Simulation summary

[HSE06+D3] 1T-PtS₂ in P3̄m1, +1.5% biaxial strain in the (10-10) plane: computed band gap = 1.41 eV [expt.: unstrained PtS2 (P-3m1): band gap 0.7 eV (powder, quoted from Hulliger)]
[HSE06] MgCuAl in P-62m (remark: without LO-TO splitting): highest Γ-point phonon frequency = 348 cm⁻¹
[HSE06] Cd₂RaSb₂ in P3̄m1, at 2 GPa: volume change = -4.527 %
[HISS] ZnCdTe₂ in Pmm2: cell volume per atom = 31.5 Å3/atom
[PBEsol] CdZnCsBO₃Cl₂ in R3: electron effective mass m* = 0.52 m0
[r2SCAN+rVV10] AgFeSb in P4/nmm: magnetic moment = 0.89 μB/atom
[HSE06] ZnCdLi₂As₂ in R3m, on the lattice of Li2CdZnP2: computed minimum direct band gap = 1.462 eV
[LDA] Ga₂PtRu in Fm3̄m (remark: doubtful): average vF = 4.490 10⁵ m/s
[r2SCAN] AlLuMgO₄ in Imma, -1% uniaxial strain along [010]: static relative permittivity = 11.8
[rVV10] W4Se5Te3 in P3m1, +2% uniaxial strain along [1-100] (remark: without LO-TO splitting): highest Γ-point phonon frequency = 277 cm⁻¹
[HSE06] CdAuCuGeS₃Te in P1, at 1 GPa: maximum distance from Cu to its first-shell neighbors = 2.614 Å, volume change = -1.979 %
[r2SCAN] Pb₃Au₆Nb₂Ta in Cmmm, on the lattice of TaNb2Au6Ga3: average DOS within approximately ±0.4 eV of the Fermi level = 0.449 states/eV per atom